Relaxed structures from a DFT study of Pb on As's site in As2Se3 (P21/c)

They can include metastable forms and reference structures, such as a clean host or a free molecule. Learned potentials proposed many of the starting structures, and made any amorphous part.

A periodic cell (As23PbSe36, charge -1), relaxed in r2SCAN+rVV10:
60
Lattice="0 9.9959 0 0.1042 0 12.0943 12.9675 0 0.0064" pbc="T T T"
As 12.435 6.74 0.126
As 3.784 6.76 0.148
As 8.139 6.75 0.151
Se 0.068 8.81 1.164
Se 4.451 8.833 1.153
Se 8.803 8.821 1.155
Se 2.043 2.048 1.472
Se 6.205 2.028 1.482
Se 10.519 2.03 1.472
Se 2.271 5.943 1.862
Se 6.61 5.947 1.871
Se 10.933 5.92 1.86
As 1.654 8.091 2.839
As 6.017 8.084 2.836
As 10.343 8.044 2.858
As 0.484 2.855 3.211
As 4.771 3.043 3.185
As 9.129 3.106 3.187
Se 0.163 0.693 4.134
Se 8.458 0.95 4.138
Se 4.228 0.925 4.208
Se 8.882 7.043 4.547
Se 0.305 7.017 4.572
Se 4.619 7.078 4.569
Se 10.691 3.834 4.789
Se 2.012 3.796 4.86
Se 6.333 3.848 4.858
As 2.673 1.768 5.914
As 6.996 1.799 5.89
Pb 11.177 1.43 6.075
As 10.34 8.121 6.176
As 1.692 8.25 6.178
As 6.029 8.262 6.195
Se 11.031 6.064 7.211
Se 2.378 6.19 7.203
Se 6.668 6.188 7.216
Se 4.106 3.012 7.506
Se 8.435 2.999 7.492
Se 12.923 3.078 7.659
Se 0.173 9.038 7.913
Se 8.879 9.019 7.911
Se 4.516 9.095 7.916
As 8.242 6.911 8.905
As 12.558 6.896 8.892
As 3.918 6.967 8.897
As 2.68 2.047 9.232
As 7.029 1.989 9.224
As 11.526 2.083 9.299
Se 6.465 4.103 10.236
Se 10.798 4.14 10.333
Se 2.25 4.16 10.306
Se 2.502 7.975 10.613
Se 6.85 7.952 10.617
Se 11.156 7.962 10.594
Se 4.292 1.212 10.878
Se 8.6 1.205 10.885
Se 13.037 1.266 11.008
As 4.923 3.246 11.947
As 9.239 3.242 11.969
As 0.743 3.307 12.032

A periodic cell (As23PbSe36, charge +1), relaxed in r2SCAN+rVV10 with forces of up to 0.10 eV/Å left:
60
Lattice="0 9.9959 0 0.1042 0 12.0943 12.9675 0 0.0064" pbc="T T T"
As 12.435 6.743 0.08
As 3.791 6.789 0.124
As 8.122 6.789 0.151
Se 2.427 1.798 0.951
Se 0.034 8.766 1.191
Se 4.479 8.82 1.189
Se 8.809 8.813 1.213
Se 10.49 2.07 1.464
Se 6.356 2.149 1.558
Se 2.28 5.889 1.81
Se 10.906 5.857 1.771
Se 6.625 5.924 1.872
As 1.665 8 2.813
As 10.353 7.936 2.859
As 6.01 8.035 2.874
As 4.849 3.073 3.249
As 9.267 3.118 3.251
As 0.109 2.803 3.389
Se 0.057 0.553 4.109
Se 4.281 0.92 4.189
Se 8.608 0.98 4.219
Se 8.887 6.868 4.533
Se 0.309 6.957 4.557
Se 4.601 7.012 4.584
Se 11.183 3.719 4.682
Se 1.878 3.717 4.802
Se 6.36 3.837 4.971
As 2.614 1.666 5.798
As 7.033 1.758 5.922
As 10.269 8.033 6.141
As 1.719 8.191 6.131
Pb 11.219 1.136 6.209
As 5.993 8.233 6.201
Se 11.008 6.063 7.241
Se 2.377 6.168 7.215
Se 6.611 6.187 7.279
Se 8.493 2.944 7.514
Se 3.884 2.964 7.484
Se 12.967 3.062 7.721
Se 0.195 9.049 7.86
Se 8.835 9 7.87
Se 4.46 9.115 7.9
As 8.199 6.934 8.939
As 12.565 6.942 8.888
As 3.896 7.01 8.916
As 2.123 2.259 9.003
As 7.13 1.934 9.269
As 11.41 2.111 9.384
Se 6.506 4.073 10.202
Se 2.058 4.306 10.265
Se 10.797 4.221 10.351
Se 2.49 8.043 10.637
Se 6.83 8.012 10.638
Se 11.156 7.998 10.577
Se 8.681 1.213 10.955
Se 12.908 1.278 11.056
Se 3.959 1.454 11.197
As 9.212 3.33 11.967
As 0.811 3.304 12.057
As 5.095 3.43 12.053

A periodic cell (As23PbSe36, atomic moments summing to 0.7 μB), relaxed in r2SCAN+rVV10:
60
Lattice="0 9.9959 0 0.1042 0 12.0943 12.9675 0 0.0064" pbc="T T T"
As 3.754 6.779 0.133
As 8.099 6.779 0.138
As 12.408 6.756 0.089
Se 4.409 8.834 1.178
Se 8.763 8.826 1.184
Se 12.976 8.796 1.199
Se 2.017 2.053 1.45
Se 10.554 2.086 1.437
Se 6.237 2.073 1.513
Se 2.238 5.912 1.827
Se 10.879 5.893 1.786
Se 6.571 5.945 1.851
As 1.633 8.039 2.826
As 10.304 7.981 2.853
As 5.976 8.063 2.85
As 4.779 3.048 3.214
As 9.227 3.127 3.198
As 0.461 2.735 3.309
Se 0.163 0.568 4.17
Se 4.238 0.914 4.21
Se 8.558 0.98 4.163
Se 8.861 6.928 4.54
Se 11.004 3.787 4.645
Se 0.288 6.968 4.567
Se 4.577 7.031 4.568
Se 1.971 3.749 4.907
Se 6.335 3.836 4.894
As 2.7 1.717 5.938
As 7.026 1.776 5.886
Pb 11.205 1.356 6.153
As 10.286 8.067 6.152
As 1.684 8.199 6.162
As 5.987 8.229 6.184
Se 10.995 6.034 7.206
Se 2.349 6.159 7.233
Se 6.604 6.173 7.243
Se 4.114 2.982 7.52
Se 8.446 2.986 7.49
Se 12.938 3.037 7.701
Se 0.16 9.019 7.89
Se 8.834 9.005 7.875
Se 4.474 9.098 7.894
As 8.189 6.921 8.91
As 12.538 6.889 8.878
As 3.89 6.983 8.909
As 7.024 1.999 9.251
As 2.68 2.055 9.27
As 11.503 2.061 9.327
Se 6.484 4.129 10.252
Se 10.78 4.147 10.302
Se 2.251 4.175 10.323
Se 2.468 8.009 10.615
Se 6.811 7.993 10.614
Se 11.134 7.98 10.565
Se 8.585 1.218 10.914
Se 4.321 1.258 10.92
Se 13.008 1.278 11.05
As 9.225 3.286 11.947
As 0.72 3.343 12.037
As 4.953 3.306 11.988

A periodic cell (As23PbSe36, charge -1), relaxed in r2SCAN+rVV10:
60
Lattice="0 9.9959 0 0.1042 0 12.0943 12.9675 0 0.0064" pbc="T T T"
As 12.399 6.714 0.14
As 3.815 6.743 0.15
As 8.131 6.758 0.155
Se 0.121 8.763 1.185
Se 4.454 8.809 1.176
Se 8.776 8.83 1.174
Se 10.526 2.027 1.477
Se 2.095 2.094 1.474
Se 6.201 2.055 1.465
Se 2.295 5.902 1.858
Se 6.614 5.935 1.879
Se 10.875 5.929 1.869
As 1.674 8.013 2.864
As 6.019 8.059 2.862
As 10.332 8.059 2.865
As 0.644 3.093 3.132
As 4.785 3.037 3.207
As 9.131 3.009 3.204
Se 0.053 0.96 4.091
Se 4.249 0.916 4.216
Se 8.538 0.902 4.226
Se 0.284 7.005 4.596
Se 4.625 7.03 4.586
Se 8.925 7.04 4.586
Se 10.728 3.806 4.822
Se 2.189 3.885 4.812
Se 6.387 3.823 4.872
As 2.695 1.824 5.91
As 7.021 1.776 5.919
As 11.537 1.802 5.859
As 1.706 8.203 6.191
As 6.021 8.239 6.204
As 10.333 8.227 6.205
Se 2.358 6.154 7.246
Se 6.691 6.177 7.231
Se 10.973 6.151 7.231
Se 12.89 2.994 7.406
Se 4.12 2.997 7.519
Se 8.444 2.988 7.53
Se 0.199 9.036 7.913
Se 4.503 9.074 7.917
Se 8.8 9.077 7.906
As 3.928 6.943 8.911
As 8.248 6.945 8.919
As 12.527 6.916 8.912
Pb 11.161 1.561 9.173
As 2.666 1.978 9.23
As 6.976 2.028 9.248
Se 2.127 4.101 10.211
Se 6.408 4.143 10.244
Se 10.796 4.11 10.351
Se 2.519 7.949 10.63
Se 6.833 7.972 10.628
Se 11.136 7.973 10.623
Se 4.282 1.212 10.899
Se 0.249 1.059 10.99
Se 8.478 1.259 10.982
As 0.633 3.154 11.933
As 4.881 3.265 11.963
As 9.264 3.337 11.981

A periodic cell (As23PbSe36, charge +1), relaxed in r2SCAN+rVV10:
60
Lattice="0 9.9959 0 0.1042 0 12.0943 12.9675 0 0.0064" pbc="T T T"
As 0.919 3.687 0.083
As 12.466 6.812 0.104
As 3.827 6.878 0.098
As 8.115 6.715 0.151
Se 0.049 8.914 1.092
Se 8.785 8.768 1.176
Se 4.522 8.901 1.167
Se 2.15 2.122 1.451
Se 6.253 2.082 1.531
Se 10.428 1.97 1.611
Se 10.992 5.903 1.818
Se 2.312 6.069 1.829
Se 6.562 5.906 1.852
As 10.354 7.989 2.84
As 1.656 8.201 2.775
As 6.02 8.037 2.854
As 0.615 3.05 3.153
As 9.009 3.012 3.289
As 4.849 3.089 3.277
Se 0.082 0.889 4.021
Se 8.448 0.859 4.232
Se 4.251 0.959 4.238
Se 8.957 6.895 4.529
Se 4.558 7.028 4.536
Se 0.326 7.089 4.506
Se 10.713 3.731 4.837
Se 2.098 3.874 4.856
Se 6.421 3.799 4.978
As 11.481 1.673 5.751
As 2.663 1.8 5.919
As 7.013 1.698 5.977
As 10.366 8.052 6.138
As 5.991 8.211 6.137
As 1.714 8.264 6.144
Se 11.045 6.029 7.225
Se 2.356 6.22 7.203
Se 6.568 6.153 7.232
Se 12.739 2.74 7.437
Se 4.088 2.986 7.541
Se 8.546 2.868 7.587
Se 8.736 8.932 7.766
Se 0.193 9.022 7.927
Se 4.513 9.127 7.854
Pb 10.847 1.063 8.856
As 8.173 6.861 8.889
As 12.586 6.87 8.883
As 3.908 7.04 8.888
As 6.973 1.982 9.281
As 2.736 2.059 9.326
Se 2.334 4.259 10.239
Se 6.548 4.138 10.251
Se 11.065 3.668 10.486
Se 6.841 7.938 10.61
Se 11.111 7.896 10.556
Se 2.511 8.089 10.598
Se 4.374 1.276 10.943
Se 8.466 1.108 10.994
Se 12.582 1.992 11.182
As 5.011 3.337 11.995
As 9.212 3.133 12.084

A periodic cell (As23PbSe36, charge +3), relaxed in r2SCAN+rVV10 with forces of up to 0.13 eV/Å left:
60
Lattice="0 9.9959 0 0.1042 0 12.0943 12.9675 0 0.0064" pbc="T T T"
As 0.795 3.661 0.019
As 8.113 6.746 0.136
As 3.808 6.903 0.1
As 12.496 6.89 0.106
Se 0.092 8.975 1.111
Se 8.756 8.774 1.21
Se 4.509 8.891 1.222
Se 10.556 2.028 1.515
Se 1.928 2.109 1.539
Se 6.294 2.107 1.564
Se 6.573 5.871 1.821
Se 11.001 5.918 1.758
Se 2.252 6.056 1.8
As 10.365 7.978 2.821
As 1.662 8.165 2.796
As 6.011 7.968 2.869
As 0.276 2.916 3.127
As 9.071 3.003 3.263
As 4.944 3.106 3.319
Se 12.749 0.787 4.1
Se 4.323 0.925 4.19
Se 8.658 0.845 4.284
Se 4.536 6.923 4.527
Se 8.984 6.878 4.521
Se 0.315 7.03 4.517
Se 10.681 3.833 4.872
Se 6.546 3.783 4.988
Se 1.774 3.598 5.151
As 11.517 1.826 5.878
As 2.916 1.531 6.024
As 7.09 1.65 5.954
As 10.392 8.048 6.1
As 5.962 8.122 6.103
As 1.716 8.238 6.116
Se 0.308 3.189 6.97
Se 2.343 6.236 7.242
Se 6.553 6.109 7.267
Se 11.061 6.108 7.284
Se 8.503 2.821 7.649
Se 4.2 2.941 7.566
Se 8.629 8.922 7.67
Se 4.535 9.135 7.824
Se 0.22 9.134 7.864
As 8.151 6.873 8.903
As 12.626 7.018 8.894
As 3.896 7.086 8.908
Pb 10.478 0.697 9.003
As 6.893 1.966 9.317
As 2.792 2.069 9.382
Se 11.066 3.762 10.31
Se 6.497 4.133 10.276
Se 2.415 4.272 10.332
Se 6.832 7.982 10.607
Se 11.086 7.96 10.556
Se 2.52 8.163 10.611
Se 12.623 2.07 10.779
Se 8.462 1.141 11.046
Se 4.354 1.264 11.044
As 9.32 3.231 12.004
As 5.001 3.353 12.049

A periodic cell (As23PbSe36, atomic moments summing to 0.5 μB), relaxed in r2SCAN+rVV10 with forces of up to 0.14 eV/Å left:
60
Lattice="0 9.9959 0 0.1042 0 12.0943 12.9675 0 0.0064" pbc="T T T"
As 0.915 3.689 0.084
As 3.779 6.835 0.123
As 12.5 6.815 0.131
As 8.115 6.691 0.157
Se 0.055 8.959 1.079
Se 8.787 8.758 1.16
Se 4.511 8.873 1.157
Se 2.135 2.085 1.432
Se 6.263 2.064 1.521
Se 10.441 1.966 1.59
Se 11.017 5.906 1.845
Se 2.237 6.099 1.848
Se 6.561 5.9 1.873
As 10.358 8.003 2.837
As 1.655 8.299 2.787
As 6.015 8.042 2.853
As 0.625 3.001 3.142
As 9.023 3.006 3.28
As 4.84 3.062 3.254
Se 0.098 0.851 4.041
Se 4.264 0.94 4.259
Se 8.472 0.857 4.261
Se 8.959 6.927 4.535
Se 0.331 7.131 4.506
Se 4.55 7.055 4.541
Se 10.719 3.748 4.818
Se 2.119 3.865 4.827
Se 6.407 3.804 4.944
As 11.475 1.689 5.78
As 2.657 1.801 5.919
As 7.011 1.721 5.978
As 10.366 8.08 6.16
As 5.999 8.222 6.152
As 1.712 8.281 6.153
Se 11.052 6.031 7.215
Se 6.549 6.134 7.227
Se 2.363 6.225 7.188
Se 12.776 2.751 7.433
Se 4.079 2.993 7.54
Se 8.493 2.948 7.575
Se 8.761 8.915 7.81
Se 4.52 9.127 7.872
Se 0.197 9.002 7.953
Pb 10.881 1.044 8.825
As 8.159 6.792 8.884
As 12.58 6.843 8.896
As 3.907 7.026 8.89
As 2.719 2.046 9.316
As 6.963 2.033 9.268
Se 6.525 4.167 10.278
Se 2.34 4.252 10.261
Se 11.097 3.721 10.491
Se 6.847 7.897 10.612
Se 11.112 7.859 10.571
Se 2.505 8.073 10.599
Se 4.365 1.268 10.918
Se 8.482 1.139 10.957
Se 12.549 1.935 11.101
As 4.991 3.319 12.014
As 9.246 3.152 12.059

A periodic cell (As23PbSe36, charge +2, atomic moments summing to 0.7 μB), relaxed in r2SCAN+rVV10 with forces of up to 0.11 eV/Å left:
60
Lattice="0 9.9959 0 0.1042 0 12.0943 12.9675 0 0.0064" pbc="T T T"
As 0.839 3.638 0.067
As 8.11 6.742 0.143
As 3.81 6.883 0.096
As 12.475 6.863 0.091
Se 0.068 8.946 1.104
Se 8.765 8.782 1.194
Se 4.501 8.89 1.196
Se 2.053 2.103 1.503
Se 6.277 2.111 1.542
Se 10.516 2.005 1.555
Se 6.566 5.893 1.832
Se 10.993 5.921 1.773
Se 2.265 6.06 1.805
As 10.364 7.993 2.823
As 1.655 8.178 2.787
As 6.005 8.001 2.863
As 0.501 2.993 3.188
As 9.088 2.998 3.289
As 4.891 3.094 3.296
Se 12.907 0.835 4.083
Se 4.275 0.951 4.222
Se 8.573 0.845 4.256
Se 8.986 6.884 4.519
Se 0.317 7.048 4.509
Se 4.542 6.962 4.532
Se 10.729 3.778 4.886
Se 1.984 3.758 4.973
Se 6.476 3.783 4.984
As 7.049 1.662 5.947
As 11.548 1.772 5.886
As 2.744 1.674 5.97
As 10.399 8.049 6.102
As 1.72 8.24 6.125
As 5.958 8.166 6.119
Se 6.576 6.136 7.246
Se 2.334 6.215 7.23
Se 0.079 2.971 7.261
Se 11.06 6.078 7.259
Se 4.125 2.95 7.562
Se 8.504 2.856 7.613
Se 8.672 8.932 7.685
Se 4.508 9.12 7.84
Se 0.209 9.091 7.881
Pb 10.536 0.85 8.904
As 8.161 6.883 8.902
As 3.898 7.047 8.897
As 12.611 6.968 8.889
As 6.916 1.985 9.296
As 2.749 2.05 9.36
Se 6.514 4.142 10.262
Se 2.352 4.249 10.296
Se 11.084 3.696 10.367
Se 11.096 7.965 10.546
Se 6.829 7.972 10.609
Se 2.514 8.119 10.6
Se 8.483 1.127 11.002
Se 4.365 1.273 10.998
Se 12.6 1.997 10.956
As 9.304 3.189 12.034
As 4.999 3.351 12.022

A periodic cell (As23PbSe36, charge +1), relaxed in r2SCAN+rVV10 with forces of up to 0.12 eV/Å left:
60
Lattice="0 9.9959 0 0.1042 0 12.0943 12.9675 0 0.0064" pbc="T T T"
As 3.871 6.838 0.122
As 8.127 6.759 0.147
As 12.447 6.794 0.148
Se 0.099 8.842 1.238
Se 8.776 8.808 1.193
Se 4.513 8.872 1.195
Se 10.418 2.1 1.382
Se 2.105 2.081 1.515
Se 6.272 2.062 1.462
Se 6.588 5.912 1.843
Se 10.917 5.891 1.818
Se 2.366 5.972 1.842
As 6.044 8.028 2.869
As 10.308 7.962 2.864
As 1.713 8.065 2.858
As 0.827 3.424 3.043
As 9.075 3.012 3.137
As 4.841 3.082 3.168
Se 12.404 1.635 3.932
Se 8.47 0.892 4.14
Se 4.263 0.943 4.158
Se 8.918 6.815 4.538
Se 0.328 7.021 4.568
Se 4.61 7.029 4.573
Se 11.008 3.453 4.654
Se 6.376 3.83 4.881
Se 2.204 3.906 4.925
As 6.969 1.741 5.87
As 2.719 1.761 5.861
As 10.3 7.998 6.149
As 1.706 8.215 6.197
As 6.033 8.212 6.181
Pb 10.906 1.258 6.611
Se 11.019 5.991 7.213
Se 6.613 6.147 7.249
Se 2.366 6.19 7.277
Se 4.119 2.911 7.502
Se 8.446 2.939 7.478
Se 12.838 3.01 7.729
Se 8.829 8.929 7.871
Se 0.146 8.994 7.917
Se 4.522 9.094 7.882
As 8.196 6.859 8.933
As 12.554 6.854 8.907
As 3.936 7.001 8.927
As 6.997 1.908 9.216
As 2.724 1.939 9.253
As 11.517 2.066 9.461
Se 6.442 4.072 10.146
Se 2.265 4.092 10.247
Se 10.765 4.147 10.355
Se 2.527 8.021 10.637
Se 6.843 7.973 10.621
Se 11.159 7.963 10.599
Se 4.349 1.184 10.907
Se 8.557 1.187 10.889
Se 13.047 1.213 11.104
As 4.966 3.266 11.919
As 9.097 3.292 11.9
As 0.783 3.294 11.998

A periodic cell (As47PbSe72, atomic moments summing to 0.7 μB), relaxed in r2SCAN+rVV10:
120
Lattice="0.1042 9.9959 12.0943 -0.1042 9.9959 -12.0943 -12.9675 9.9959 -0.0064" pbc="T T T"
Se -2.458 12.004 -10.694
Se -6.459 15.885 -10.246
As -11.387 18.001 -9.274
As -3.781 13.067 -8.934
Se -4.471 10.934 -7.961
Se -12.907 20.566 -7.976
Se -2.044 13.774 -7.461
Se -12.745 16.959 -7.52
Se -8.447 16.993 -7.513
Se -6.636 13.805 -7.24
As -5.969 11.754 -6.215
As -10.347 21.713 -6.148
Pb -1.82 11.356 -5.951
As -2.753 8.104 -5.933
As -11.341 18.202 -5.938
As -7.045 18.225 -5.92
Se -2.076 16.101 -4.897
Se -6.419 16.174 -4.855
Se -2.064 6.105 -4.828
Se -10.71 16.163 -4.846
Se -8.888 12.936 -4.569
Se -4.556 12.987 -4.621
Se -8.948 22.979 -4.579
Se -0.16 13.098 -4.4
Se -4.236 9.019 -4.217
Se -4.206 19.039 -4.205
Se -12.852 19.057 -4.205
Se -8.554 19.082 -4.197
As -4.862 6.928 -3.188
As -0.495 6.955 -3.188
As -4.823 16.937 -3.2
As -0.51 16.896 -3.223
As -9.138 16.97 -3.188
As -5.937 11.962 -2.861
As -6.022 21.948 -2.853
As -10.324 11.96 -2.846
As -1.545 12.084 -2.758
As -10.353 22.009 -2.82
Se -2.283 4.067 -1.882
Se -10.918 14.089 -1.883
Se -6.562 14.068 -1.86
Se -2.259 14.137 -1.716
Se -10.819 24.121 -1.749
Se -6.242 7.964 -1.463
Se -1.903 7.99 -1.478
Se -1.912 17.933 -1.498
Se -10.548 17.978 -1.461
Se -6.215 17.959 -1.468
Se -0.102 1.192 -1.178
Se -8.751 11.189 -1.172
Se -4.396 11.184 -1.186
Se -4.438 21.15 -1.198
Se -8.735 21.183 -1.18
Se -0.027 11.217 -1.077
As -3.794 3.218 -0.163
As -8.087 13.24 -0.129
As -3.79 13.223 -0.065
As -12.424 13.26 -0.146
As -8.095 23.221 -0.117
As -12.331 23.251 -0.041
As -4.841 6.733 0.129
As -0.505 6.758 0.108
As -9.156 16.734 0.129
As -4.823 16.721 0.125
As -0.517 16.694 0.096
As -9.17 26.726 0.117
Se -8.529 8.785 1.182
Se -4.191 8.783 1.185
Se -12.827 18.785 1.194
Se -8.504 18.782 1.186
Se -4.175 18.765 1.19
Se -12.9 28.744 1.174
Se -10.989 12.049 1.387
Se -6.721 11.994 1.48
Se -2.379 11.977 1.503
Se -10.949 21.976 1.536
Se -6.682 21.999 1.481
Se -2.01 5.885 1.808
Se -2.03 15.841 1.826
Se -10.668 15.872 1.841
Se -6.344 15.878 1.844
Se -10.677 25.866 1.827
As -6.948 8.006 2.842
As -2.617 7.98 2.846
As -2.609 17.947 2.847
As -11.251 17.982 2.849
As -6.934 17.99 2.85
As -8.124 12.994 3.223
As -3.789 12.971 3.228
As -12.391 22.975 3.23
As -8.105 22.998 3.198
As -12.495 12.74 3.284
Se -8.704 10.88 4.222
Se -4.387 10.858 4.219
Se -0.029 10.859 4.214
Se -8.669 20.875 4.205
Se -4.036 6.969 4.567
Se -4.037 16.902 4.556
Se -12.657 16.968 4.573
Se -8.348 16.98 4.574
Se -10.936 13.732 4.863
Se -6.526 13.768 4.87
Se -2.193 13.754 4.873
Se -10.831 23.764 4.903
As -5.901 11.715 5.935
As -1.556 11.699 5.923
As -10.184 21.703 5.933
As -2.612 8.172 6.158
As -11.276 18.212 6.169
As -6.955 18.212 6.172
Se -10.623 16.163 7.225
Se -6.344 16.159 7.244
Se -4.492 12.946 7.517
Se -0.152 12.926 7.513
Se -12.801 19.029 7.89
Se -8.469 19.075 7.888
As -9.06 16.963 8.892
As -1.575 11.94 9.239
Se -6.474 14.071 10.249
Se -10.473 17.967 10.621

A periodic cell (As47PbSe72, charge -1), relaxed in r2SCAN+rVV10:
120
Lattice="0.1042 9.9959 12.0943 -0.1042 9.9959 -12.0943 -12.9675 9.9959 -0.0064" pbc="T T T"
Se -2.501 11.998 -10.641
Se -6.452 15.925 -10.219
As -11.395 18.055 -9.249
As -3.878 13.077 -8.903
Se -12.9 20.678 -8.002
Se -4.549 10.921 -7.945
Se -12.748 16.991 -7.506
Se -8.444 17.036 -7.515
Se -2.32 13.817 -7.31
Se -6.663 13.822 -7.225
As -6.003 11.77 -6.189
As -10.383 21.756 -6.17
Pb -1.837 11.416 -6.018
As -2.728 8.127 -5.911
As -11.355 18.241 -5.918
As -7.045 18.258 -5.909
Se -2.061 16.143 -4.907
Se -10.698 16.19 -4.863
Se -6.394 16.198 -4.874
Se -2.045 6.111 -4.82
Se -8.891 12.992 -4.58
Se -4.579 13.002 -4.6
Se -8.963 23.001 -4.573
Se -0.159 13.13 -4.421
Se -4.216 9.034 -4.196
Se -12.875 19.064 -4.186
Se -8.56 19.095 -4.186
Se -4.217 19.073 -4.188
As -4.835 6.933 -3.179
As -0.485 6.952 -3.169
As -0.508 16.923 -3.219
As -9.133 16.973 -3.189
As -4.811 16.953 -3.201
As -10.297 11.973 -2.86
As -5.976 11.981 -2.859
As -1.555 12.104 -2.804
As -10.387 22.031 -2.843
As -6.034 21.973 -2.844
Se -10.888 14.095 -1.885
Se -6.567 14.092 -1.851
Se -2.288 4.071 -1.849
Se -10.847 24.132 -1.754
Se -2.259 14.149 -1.733
Se -6.223 7.969 -1.463
Se -1.9 7.985 -1.469
Se -10.544 17.974 -1.464
Se -6.207 17.963 -1.467
Se -1.896 17.962 -1.487
Se -0.069 1.209 -1.177
Se -8.718 11.194 -1.202
Se -4.418 11.197 -1.188
Se -8.78 21.195 -1.193
Se -4.465 21.173 -1.181
Se -0.061 11.232 -1.094
As -3.794 3.219 -0.122
As -8.099 13.242 -0.134
As -3.798 13.235 -0.092
As -12.375 13.256 -0.132
As -8.126 23.228 -0.123
As -12.363 23.258 -0.054
As -0.514 6.758 0.144
As -9.147 16.743 0.138
As -4.811 16.737 0.138
As -0.501 16.725 0.114
As -9.167 26.751 0.14
As -4.831 6.749 0.15
Se -8.521 8.819 1.179
Se -4.171 8.812 1.17
Se -12.802 18.803 1.18
Se -8.478 18.797 1.177
Se -4.154 18.785 1.195
Se -12.898 28.778 1.187
Se -10.948 12.047 1.409
Se -6.727 12.015 1.488
Se -2.399 12 1.503
Se -10.98 21.994 1.538
Se -6.719 22.002 1.479
Se -2.015 15.867 1.843
Se -2.007 5.921 1.869
Se -10.654 15.899 1.858
Se -6.334 15.895 1.854
Se -10.682 25.912 1.853
As -6.945 8.057 2.849
As -2.615 8.041 2.859
As -11.243 18.017 2.855
As -6.916 18.014 2.853
As -2.59 17.978 2.864
As -12.474 12.851 3.196
As -8.142 13.022 3.22
As -3.798 13.013 3.224
As -12.414 23.006 3.23
As -8.117 23.022 3.196
Se -8.71 10.909 4.225
Se -4.393 10.902 4.225
Se -0.042 10.894 4.232
Se -8.69 20.906 4.212
Se -4.052 7.07 4.57
Se -4.018 16.93 4.57
Se -12.651 17.005 4.573
Se -8.324 17.002 4.578
Se -10.921 13.781 4.842
Se -6.55 13.807 4.877
Se -2.218 13.788 4.892
Se -10.864 23.804 4.906
As -1.568 11.739 5.942
As -5.915 11.76 5.935
As -10.194 21.751 5.936
As -2.614 8.225 6.176
As -11.261 18.233 6.177
As -6.926 18.221 6.185
Se -10.599 16.179 7.219
Se -6.302 16.165 7.24
Se -4.507 12.98 7.533
Se -0.164 12.962 7.538
Se -12.779 19.059 7.897
Se -8.438 19.078 7.9
As -9.047 16.965 8.902
As -1.563 11.953 9.269
Se -6.495 14.092 10.26
Se -10.453 17.986 10.623

A periodic cell (As47PbSe72, charge +1), relaxed in r2SCAN+rVV10:
120
Lattice="0.1042 9.9959 12.0943 -0.1042 9.9959 -12.0943 -12.9675 9.9959 -0.0064" pbc="T T T"
Se -2.586 12.001 -10.703
Se -6.459 15.9 -10.258
As -11.396 18.003 -9.288
As -3.801 13.08 -8.929
Se -12.984 20.581 -7.992
Se -4.46 10.971 -7.917
Se -1.907 13.745 -7.505
Se -12.742 16.961 -7.529
Se -8.45 17.008 -7.531
Se -6.697 13.822 -7.188
As -6.012 11.759 -6.207
As -10.47 21.761 -6.18
As -2.791 8.107 -5.953
As -11.343 18.228 -5.966
Pb -1.802 11.273 -5.867
As -7.051 18.247 -5.936
Se -2.074 16.128 -4.927
Se -10.685 16.201 -4.874
Se -6.407 16.203 -4.871
Se -2.07 6.126 -4.846
Se -4.58 12.959 -4.594
Se -9.039 23.006 -4.609
Se -9.009 12.939 -4.535
Se -0.173 13.103 -4.387
Se -4.262 9.031 -4.229
Se -12.85 19.099 -4.234
Se -8.562 19.125 -4.228
Se -4.223 19.078 -4.236
As -4.887 6.942 -3.194
As -0.513 7.004 -3.212
As -0.513 16.916 -3.242
As -9.131 17.022 -3.204
As -4.811 16.976 -3.218
As -10.65 12.099 -2.982
As -6.106 21.986 -2.879
As -5.922 11.93 -2.837
As -10.416 22.032 -2.832
As -1.563 12.089 -2.744
Se -11.161 14.21 -1.99
Se -6.582 14.08 -1.916
Se -2.328 4.103 -1.837
Se -10.859 24.142 -1.752
Se -2.271 14.155 -1.729
Se -6.258 7.998 -1.478
Se -1.916 8.026 -1.505
Se -10.559 18.028 -1.494
Se -6.21 17.989 -1.49
Se -1.916 17.95 -1.516
Se -8.783 21.212 -1.199
Se -4.531 21.181 -1.209
Se -4.409 11.196 -1.146
Se -0.066 11.231 -1.055
Se -9.139 11.406 -0.989
As -3.907 3.254 -0.176
As -12.42 13.195 -0.199
As -3.792 13.261 -0.072
As -8.026 13.467 -0.102
As -8.145 23.244 -0.122
As -12.361 23.272 -0.039
As -4.853 6.766 0.116
As -0.518 6.785 0.084
As -0.533 16.699 0.081
As -9.162 16.801 0.102
As -4.823 16.757 0.11
As -9.173 26.746 0.104
Se -10.642 11.778 0.822
Se -8.494 8.793 1.162
Se -4.192 8.806 1.174
Se -12.831 18.805 1.169
Se -8.495 18.837 1.166
Se -4.157 18.791 1.174
Se -12.922 28.739 1.17
Se -2.414 12.011 1.513
Se -6.775 12.1 1.467
Se -10.985 21.994 1.544
Se -6.715 22.032 1.491
Se -2.036 5.907 1.766
Se -2.049 15.84 1.809
Se -10.659 15.904 1.804
Se -6.354 15.91 1.825
Se -10.681 25.881 1.812
As -6.932 8.017 2.844
As -2.622 7.991 2.834
As -11.255 18.007 2.824
As -6.945 18.026 2.835
As -2.605 17.951 2.835
As -3.836 13.019 3.219
As -8.211 13.06 3.225
As -12.433 23.002 3.223
As -8.135 23.03 3.205
As -12.798 12.822 3.38
Se -8.803 10.942 4.196
Se -4.463 10.906 4.196
Se -0.073 10.88 4.204
Se -8.687 20.894 4.2
Se -4.031 6.964 4.548
Se -4.065 16.915 4.53
Se -12.664 17.003 4.543
Se -8.36 17.023 4.559
Se -11.107 13.788 4.857
Se -6.619 13.821 4.871
Se -2.252 13.773 4.883
Se -10.893 23.773 4.923
As -1.619 11.701 5.896
As -5.977 11.76 5.911
As -10.245 21.683 5.888
As -2.626 8.196 6.138
As -11.279 18.227 6.153
As -6.966 18.243 6.173
Se -10.612 16.183 7.208
Se -6.364 16.184 7.23
Se -4.57 12.99 7.5
Se -0.243 12.956 7.514
Se -12.819 19.05 7.859
Se -8.492 19.113 7.891
As -9.068 16.996 8.89
As -1.718 11.978 9.224
Se -6.532 14.107 10.24
Se -10.476 18.011 10.623
Se -0.135 11.166 10.864
